Calculated properties

As measured, PbTiO3 (P4mm) has a = 3.902, c = 4.143 Å (tetragonal perovskite).
Q: What does PBEsol give for macedonite (PTO) (remark: doubtful)?
A: The lattice constant c is 4.258 angstrom.

Task: estimate the PBE result for InAl₅Sb₆ (space group P31m) (+1.2% biaxial strain in the (10-10) plane).
Answer: lattice constant c 7.394 angstrom, crystallographic density D_x 4.282 g/cc, mean nearest-neighbour (NN) spacing 2.718 angstrom, shortest center-to-vertex distance in the Al coordination polyhedron 2.688 angstrom, maximum first-shell bond length around aluminum 2.736 angstrom and strain perpendicular to the (10-10) plane -0.701 %

Task: estimate the PBE result for Pd₃GaBiS₂ (space group R-3m) (-1.5% biaxial strain in the (10-10) plane).
Answer: lattice constant c 14.31 angstrom, crystallographic density D_x 8.195 g/cc, mean nearest-neighbour (NN) spacing 2.523 angstrom, shortest center-to-vertex distance in the Bi coordination polyhedron 2.890 angstrom, maximum first-shell bond length around bismuth 2.914 angstrom and strain perpendicular to the (10-10) plane 1.768 %

Measurements on unstrained GeSe2 (I-42d) find a = 5.731, c = 9.691 Å (powder X-ray diffraction). Measurements on unstrained GeSe2 (amorphous) find a density of 4.22 g/cm³.
Q: What does PBEsol give for cristobalite-like germanium diselenide (space group I-42d) (-2.4% uniaxial strain along [100])?
A: The lattice constant c is 9.832 angstrom, the crystallographic density D_x is 4.834 g/cc, the mean nearest-neighbour (NN) spacing is 2.377 angstrom, the shortest center-to-vertex distance in the Ge coordination polyhedron is 2.377 angstrom, the maximum first-shell bond length around germanium is 2.379 angstrom and the strain averaged over the two transverse directions is 0.428 %.

Task: estimate the PBE result for ordered PbZr₀.₅Ti₀.₅O₃ (space group Amm2) (remark: doubtful).
Answer: lattice constant c 8.983 angstrom

As measured, InGaZnO4 (amorphous) has a density of 5.9 g/cm³ (film, X-ray reflectivity).
Task: estimate the PBE result for InGaZnO4 (space group R3m) (+0.5% uniaxial strain along [11-20]).
Answer: lattice constant c 26.11 angstrom, crystallographic density D_x 6.104 g/cc, mean nearest-neighbour (NN) spacing 2.011 angstrom, shortest center-to-vertex distance in the In coordination polyhedron 2.215 angstrom, maximum first-shell bond length around indium 2.226 angstrom and strain averaged over the two transverse directions -0.171 %

Experimentally, unstrained Sb (R-3m) has a density of 6.7 g/cm³ (cast). Experimentally, unstrained Sb (rhombohedral, R-3m) has a = 4.307, c = 11.273 Å (hexagonal axes).
Q: What does PBE give for A7 antimony (-1% biaxial strain in the (10-10) plane)?
A: The lattice constant c is 11.36 angstrom, the crystallographic density D_x is 6.445 g/cc, the mean nearest-neighbour (NN) spacing is 2.945 angstrom, the shortest center-to-vertex distance in the Sb coordination polyhedron is 2.945 angstrom, the maximum first-shell bond length around antimony is 2.966 angstrom and the strain perpendicular to the (10-10) plane is 0.772 %.

Task: estimate the PBEsol result for Mo₂CuNiAl₈ (space group P4/mmm) (-3.6% biaxial strain in the (100) plane).
Answer: lattice constant c 5.320 angstrom, crystallographic density D_x 4.431 g/cc, mean nearest-neighbour (NN) spacing 2.522 angstrom, shortest center-to-vertex distance in the Al coordination polyhedron 2.512 angstrom, maximum first-shell bond length around aluminum 3.213 angstrom and strain perpendicular to the (100) plane 3.948 %

In experiments on unstrained PtPb (NiAs type (B8), P63/mmc), a = 4.25, c = 5.46 Å.
Q: What does PBEsol give for PtPb (space group P6₃/mmc) (-1% biaxial strain in the (10-10) plane)?
A: The lattice constant c is 5.411 angstrom, the crystallographic density D_x is 15.44 g/cc, the mean nearest-neighbour (NN) spacing is 2.764 angstrom, the shortest center-to-vertex distance in the Pt coordination polyhedron is 2.705 angstrom, the maximum first-shell bond length around platinum is 2.831 angstrom and the strain perpendicular to the (10-10) plane is 1.223 %.

Q: What does PBEsol give for MnCoPd3Ni3 (space group P-4m2) (+3% biaxial strain in the (100) plane)?
A: The lattice constant c is 7.655 angstrom, the crystallographic density D_x is 10.02 g/cc, the mean nearest-neighbour (NN) spacing is 2.559 angstrom, the shortest center-to-vertex distance in the Mn coordination polyhedron is 2.572 angstrom, the maximum first-shell bond length around manganese is 2.664 angstrom and the strain perpendicular to the (100) plane is -4.043 %.

Task: estimate the PBEsol result for LaSiGeTaO₈ (space group I-4m2) (+1.5% biaxial strain in the (100) plane).
Answer: lattice constant c 6.224 angstrom, crystallographic density D_x 6.018 g/cc, mean nearest-neighbour (NN) spacing 1.810 angstrom, shortest center-to-vertex distance in the O coordination polyhedron 1.678 angstrom, maximum first-shell bond length around oxygen 1.780 angstrom and strain perpendicular to the (100) plane -0.828 %

Q: What does PBE give for Ti₃Nb₃Al₂C₄ (space group P-3m1) (+1.5% biaxial strain in the (10-10) plane)?
A: The lattice constant c is 19.20 angstrom, the crystallographic density D_x is 5.393 g/cc, the mean nearest-neighbour (NN) spacing is 2.274 angstrom, the shortest center-to-vertex distance in the Nb coordination polyhedron is 2.164 angstrom, the maximum first-shell bond length around niobium is 2.250 angstrom and the strain perpendicular to the (10-10) plane is -0.712 %.

Task: estimate the PBE result for ordered In₀.₅Al₁.₅O₃ (space group R3) (+1.5% biaxial strain in the (10-10) plane).
Answer: lattice constant c 13.66 angstrom, crystallographic density D_x 4.877 g/cc, mean nearest-neighbour (NN) spacing 1.917 angstrom, shortest center-to-vertex distance in the Al coordination polyhedron 1.880 angstrom, maximum first-shell bond length around aluminum 2.077 angstrom and strain perpendicular to the (10-10) plane -0.955 %

Q: What does PBE+D3(BJ) give for AlAsS2Se2 (space group P-4) (-1% uniaxial strain along [110])?
A: The lattice constant c is 8.406 angstrom, the crystallographic density D_x is 3.451 g/cc, the mean nearest-neighbour (NN) spacing is 2.287 angstrom, the shortest center-to-vertex distance in the Al coordination polyhedron is 2.276 angstrom, the maximum first-shell bond length around aluminum is 2.416 angstrom and the strain averaged over the two transverse directions is 0.487 %.

Q: What does PBE give for ordered SrHf₀.₅Ti₀.₅O₃ (space group Amm2) (remark: doubtful)?
A: The lattice constant c is 5.846 angstrom and the average nearest-neighbor distance at the 6-coordinate Hf site is 2.069 angstrom.

Q: What does PBE give for Zr5CuPb3 (space group P63/mcm) (+1% biaxial strain in the (10-10) plane)?
A: The lattice constant c is 6.015 angstrom, the crystallographic density D_x is 9.395 g/cc, the mean nearest-neighbour (NN) spacing is 2.874 angstrom, the shortest center-to-vertex distance in the Pb coordination polyhedron is 2.983 angstrom, the maximum first-shell bond length around lead is 3.749 angstrom and the strain perpendicular to the (10-10) plane is -0.626 %.

As measured, unstrained HfO2 (phase not stated) has a density of 10.2 g/cm³.
Task: estimate the PBEsol result for hafnia (HfO₂) (space group P4₂/nmc) (-1.2% biaxial strain in the (100) plane).
Answer: lattice constant c 5.069 angstrom, crystallographic density D_x 10.96 g/cc, mean nearest-neighbour (NN) spacing 2.057 angstrom, shortest center-to-vertex distance in the O coordination polyhedron 2.051 angstrom, maximum first-shell bond length around oxygen 2.070 angstrom and strain perpendicular to the (100) plane 0.964 %

Q: What does PBEsol give for nickel monoaluminide (NiAl) (space group R-3m) (remark: doubtful)?
A: The lattice constant c is 11.58 angstrom.

Task: estimate the rev-vdW-DF2 result for B₂NSb (space group P-6m2) (remark: doubtful).
Answer: lattice constant c 6.412 angstrom

Task: estimate the PBE result for Hf₈O₁₃ (space group R-3) (+0.8% biaxial strain in the (10-10) plane).
Answer: lattice constant c 15.06 angstrom, crystallographic density D_x 9.072 g/cc, mean nearest-neighbour (NN) spacing 2.090 angstrom, shortest center-to-vertex distance in the Hf coordination polyhedron 2.000 angstrom, maximum first-shell bond length around hafnium 2.248 angstrom and strain perpendicular to the (10-10) plane -0.803 %

Task: estimate the r2SCAN result for TaWO₄ (space group P-42₁m) (+3% uniaxial strain along [100]).
Answer: lattice constant c 5.666 angstrom, crystallographic density D_x 10.24 g/cc, mean nearest-neighbour (NN) spacing 2.004 angstrom, shortest center-to-vertex distance in the O coordination polyhedron 1.952 angstrom, maximum first-shell bond length around oxygen 2.107 angstrom and strain averaged over the two transverse directions -1.219 %

Q: What does PBE give for Al₃PAs₂ (space group I-4m2) (-0.75% uniaxial strain along [100])?
A: The lattice constant c is 17.00 angstrom, the crystallographic density D_x is 3.220 g/cc, the mean nearest-neighbour (NN) spacing is 2.434 angstrom, the shortest center-to-vertex distance in the As coordination polyhedron is 2.462 angstrom, the maximum first-shell bond length around arsenic is 2.467 angstrom and the strain averaged over the two transverse directions is 0.183 %.

Q: What does PBE give for CdHg4Te5 (space group I-4m2) (+1.5% biaxial strain in the (100) plane)?
A: The lattice constant c is 33.54 angstrom, the crystallographic density D_x is 6.890 g/cc, the mean nearest-neighbour (NN) spacing is 2.890 angstrom, the shortest center-to-vertex distance in the Cd coordination polyhedron is 2.881 angstrom, the maximum first-shell bond length around cadmium is 2.896 angstrom and the strain perpendicular to the (100) plane is -1.227 %.

Task: estimate the PBEsol result for Ni₃ISn₂N (space group R3m) (-0.5% uniaxial strain along [1-100]).
Answer: lattice constant c 12.36 angstrom, crystallographic density D_x 7.736 g/cc, mean nearest-neighbour (NN) spacing 2.097 angstrom, shortest center-to-vertex distance in the Sn coordination polyhedron 2.258 angstrom, maximum first-shell bond length around tin 2.720 angstrom and strain averaged over the two transverse directions 0.172 %

Q: What does PBE give for CrMoN2 (space group P-3m1) (-3% biaxial strain in the (10-10) plane) (remark: doubtful)?
A: The lattice constant c is 5.237 angstrom, the crystallographic density D_x is 8.299 g/cc, the mean nearest-neighbour (NN) spacing is 2.039 angstrom, the shortest center-to-vertex distance in the N coordination polyhedron is 2.006 angstrom, the maximum first-shell bond length around nitrogen is 2.144 angstrom and the strain perpendicular to the (10-10) plane is 2.330 %.

Q: What does PBEsol give for ordered Hf₀.₅Ti₀.₅N (space group P-6m2) (-3% biaxial strain in the (10-10) plane)?
A: The lattice constant c is 5.381 angstrom, the crystallographic density D_x is 10.36 g/cc, the mean nearest-neighbour (NN) spacing is 2.145 angstrom, the shortest center-to-vertex distance in the N coordination polyhedron is 2.123 angstrom, the maximum first-shell bond length around nitrogen is 2.213 angstrom and the strain perpendicular to the (10-10) plane is 1.646 %.

Task: estimate the PBE result for SmZnSi (space group P4/nmm) (-4.5% uniaxial strain along [100]).
Answer: lattice constant c 7.220 angstrom, crystallographic density D_x 6.574 g/cc, mean nearest-neighbour (NN) spacing 2.718 angstrom, shortest center-to-vertex distance in the Si coordination polyhedron 2.554 angstrom, maximum first-shell bond length around silicon 2.632 angstrom and strain averaged over the two transverse directions 1.130 %

Experimentally, unstrained LiNbO3 (R-3) has a = 5.212, c = 14.356 Å (powder, Powder X-ray Rietveld refinement). Experimentally, unstrained LiNbO3 (trigonal, R3c) has a density of 4.65 g/cm³.
Task: estimate the PBEsol result for ilmenite-type lithium niobate (space group R-3) (+2.4% biaxial strain in the (10-10) plane).
Answer: lattice constant c 14.50 angstrom, crystallographic density D_x 4.310 g/cc, mean nearest-neighbour (NN) spacing 1.937 angstrom, shortest center-to-vertex distance in the Nb coordination polyhedron 1.883 angstrom, maximum first-shell bond length around niobium 2.144 angstrom and strain perpendicular to the (10-10) plane -1.399 %

Q: What does PBE give for TiMoCoAl5 (space group P4/mmm) (+1% uniaxial strain along [100])?
A: The lattice constant c is 8.378 angstrom, the crystallographic density D_x is 4.762 g/cc, the mean nearest-neighbour (NN) spacing is 2.651 angstrom, the shortest center-to-vertex distance in the Mo coordination polyhedron is 2.651 angstrom, the maximum first-shell bond length around molybdenum is 2.872 angstrom and the strain averaged over the two transverse directions is -0.405 %.

Task: estimate the PBE result for Co4Al3Fe (space group P4/mmm) (+1% biaxial strain in the (100) plane).
Answer: lattice constant c 2.913 angstrom, crystallographic density D_x 6.568 g/cc, mean nearest-neighbour (NN) spacing 2.471 angstrom, shortest center-to-vertex distance in the Co coordination polyhedron 2.460 angstrom, maximum first-shell bond length around cobalt 2.915 angstrom and strain perpendicular to the (100) plane -1.089 %

Q: What does PBE give for ordered PbS₀.₅Se₀.₅ (space group R-3m) (+1% biaxial strain in the (11-20) plane)?
A: The lattice constant c is 21.39 angstrom, the crystallographic density D_x is 7.548 g/cc, the mean nearest-neighbour (NN) spacing is 3.040 angstrom, the shortest center-to-vertex distance in the Pb coordination polyhedron is 3.020 angstrom, the maximum first-shell bond length around lead is 3.122 angstrom and the strain perpendicular to the (11-20) plane is -0.724 %.

Experimentally, unstrained SiO2 (hexagonal quartz-like) has a density of 2.65 g/cm³.
Task: estimate the PBE result for silica (SiO₂) (space group I-4) (+1.5% biaxial strain in the (110) plane).
Answer: lattice constant c 5.163 angstrom, crystallographic density D_x 1.952 g/cc, mean nearest-neighbour (NN) spacing 1.624 angstrom, shortest center-to-vertex distance in the O coordination polyhedron 1.621 angstrom, maximum first-shell bond length around oxygen 1.628 angstrom and strain perpendicular to the (110) plane -0.209 %